Calculated properties

HSE06 run on α-Sn [Fd-3m] finished: mean atomic volume = 35 Å^3/atom; vs measured: volume = 34.19 Å³/atom (diffraction)
SCAN+rVV10 run on LuNi2P2 [P-3m1] finished: theoretical band gap Eg = 0.0 eV
r2SCAN run on magnesium selenide (MgSe) [P2₁/m], at p = 1.5 GPa (remark: without LO-TO splitting) finished: maximum zone-center phonon frequency (no LO-TO splitting) = 369 1/cm
r2SCAN run on LaAg₅Ba₂Se₅S [Cm] finished: lowest ω_opt(Γ) (< 0 if imaginary) = 32.18 1/cm, average high-frequency dielectric constant = 6.970, directionally averaged long-wavelength refractive index = 2.640
HSE06 run on Al₄InSb₅ [I4̄m2], biaxially strained by -0.8% in the (001) plane finished: theoretical smallest direct gap = 1.717 eV
r2SCAN run on B2 CoGa [Pm-3m], +3% biaxial strain in the (111) plane finished: mean atomic volume = 12 Å^3/atom; vs measured: unstrained CoGa (Pm-3m): volume = 11.92 Å³/atom (diffraction)
r2SCAN run on InAuNi [Imma] finished: maximum distance from Ni to its first-shell neighbors = 2.765 Å
optPBE-vdW run on Cu₂Cs₂Cl₂IBr [Amm2], +4.5% uniaxial deformation along [001], cell otherwise fixed finished: theoretical smallest direct gap = 1.556 eV
r2SCAN run on AuRbF₆ [R3̄m] (remark: doubtful: two programs disagree under PBEsol) finished: mean bond length between the Rb site and its 12 nearest neighbours = 3.003 Å
LDA run on CuAgZnGeS4 [I-4] (remark: doubtful: the gap is so narrow that the bands may be inverted) finished: orientationally averaged effective hole mass (harmonic average) = 0.183 m₀
PBEsol run on monoclinic gallium(III) sulfide [Cc], at p = 8 GPa (remark: without LO-TO splitting) finished: maximum zone-center phonon frequency (no LO-TO splitting) = 421 1/cm; vs measured: Ga2S3 (Cc) at ambient pressure: highest zone-centre phonon = 407 cm⁻¹ (powder, Raman scattering)
PBEsol run on AgLaSb [I4₁md] finished: formation enthalpy = -0.7 eV per atom